vdW-DF2 run on CdGaGeInN4 (I-4) finished: atomic volume = 15 Å³/atom
DFT-PBEsol run on Nb8RhCo2Sb4 (I-42m), neutral Sb vacancy, 30-atom cell finished: electronic density of states near the Fermi level (within about 0.4 eV) = 0.863 states/eV per atom
DFT-PBEsol run on C4Ta3Ti (I4/mmm) finished: atomic volume = 11 Å³/atom
HISS run on N2Zr3 (R3m), (11-20) facet, 6.4-Å-thick slab finished: electron work function = 3.4 eV
DFT-PBEsol run on PdIn (Pm-3m), Pt substituting for Pd, 1 in 16 finished: substitution energy E_sub = 0.2 eV
hybrid DFT (HSE06) run on CuAl2-type FeGe2 finished: electronic density of states near the Fermi level (within about 0.4 eV) = 0.216 states/eV per atom, near-EF spin polarization = 25.54 %, highest spin moment of any atom = 2.418 μ_B; vs lab value: ordered moment 1.2 μB (for Fe)
MACE-MPA-0 (machine-learned potential) run on Ti2MnIn (P4/mmm) (remark: doubtful: it relaxed to a cell whose proportions differ from the given one's by over 8%) finished: bulk modulus K = 102 GPa
DFT (r2SCAN) run on AuGaNi2, (100) slab, slab thickness of about 9 Å, surface indexed in the ordered cell finished: electron work function = 4.4 eV
hybrid DFT (HSE06) run on GePt2Y (Pnma), Si_Ge, 1/8 substitution finished: substitution energy E_sub = -0.5 eV
DFT (r2SCAN) run on C4Hf2Mo3N4Ta2Zr (C2/m) finished: density = 11.15 g/cm³, average nearest-neighbour interatomic distance = 2.173 angstrom, cell length a = 10.55 angstrom, length of lattice vector b = 3.154 angstrom, cell parameter along the c axis = 10.99 angstrom, interaxial angle β in the conventional cell = 101.8 deg
DFT-PBEsol run on Te3Ti2 (C2/m), (010) facet, 5.6-Å-thick slab finished: electronic density of states near the Fermi level (within about 0.2 eV) = 0.767 states/eV per atom
PET-OMat-S (machine-learned potential) run on N4TiVZr (Cmc2_1) finished: bulk modulus K = 186 GPa
DFT-PBEsol run on BaCu2O3 (P2/m) (remark: doubtful: it relaxed to a cell whose proportions differ from the given one's by over 8%) finished: atomic volume = 15 Å³/atom
LAK run on Al6As5Sb (C222), Vac_Al^{0} (next to 3 As and 1 Sb), cell size N_atoms = 24 finished: calculated widest gap in the density of states around EF = 1.330 eV, calculated electronic gap between occupied and empty levels = 0.000 eV
DFT (r2SCAN) run on Hf6Ta4AlGaC4 (Cm) finished: ΔHf = -0.6 eV/atom
DFT (r2SCAN) run on Mg2O4Si (Fddd), (001) facet, 8.1-Å-thick slab finished: conduction band minimum below the vacuum level = 3.1 eV
PET-OMat-S (machine-learned potential) run on HfMo3V8 (P3m1) finished: atomic volume = 15 Å³/atom
DFT-PBEsol run on Sr3Mg4Au4 (Immm), neutral Sr vacancy (14-fold site), 33-atom cell finished: electronic density of states near the Fermi level (within about 0.4 eV) = 0.459 states/eV per atom
r2SCAN+D3(BJ) run on Pt3S2Se2Te2 (Cm), Vac_Te^{0} (site 2 of 2), cell size N_atoms = 36 finished: electronic density of states near the Fermi level (within about 0.4 eV) = 0.277 states/eV per atom
hybrid DFT (HSE06) run on Pb5SSe3Te (Cm) (remark: doubtful: the cells may differ in a second way, such as a distortion that only some of them made, so their differences needn't come from the stated change) finished: calculated widest gap in the density of states around EF = 0.978 eV, calculated electronic gap between occupied and empty levels = 0.978 eV
rMS-RPBEl run on AgCuPt4 (I-4m2) (remark: doubtful: it includes the strain energy of another functional's geometry) finished: mixing energy relative to Pt2Ag and Pt2Cu in the Fd-3m structure = 4.709 meV atom⁻¹
DFT (r2SCAN) run on Mo6Ta5W (Immm), (001) facet, 6.8-Å-thick slab finished: electronic density of states near the Fermi level (within about 0.2 eV) = 1.048 states/eV per atom
SCAN+rVV10 run on Se3Y4Zn (I4/mmm), Vac_Y^{0} (next to 5 Se and 1 Zn), cell size N_atoms = 32 finished: electronic density of states near the Fermi level (within about 0.4 eV) = 0.500 states/eV per atom
DFT-PBEsol run on PdZrWSe6, Sb substituting for Se (site 4 of 6) in a sheet, 1 in 18 finished: substitution energy E_sub = 0.8 eV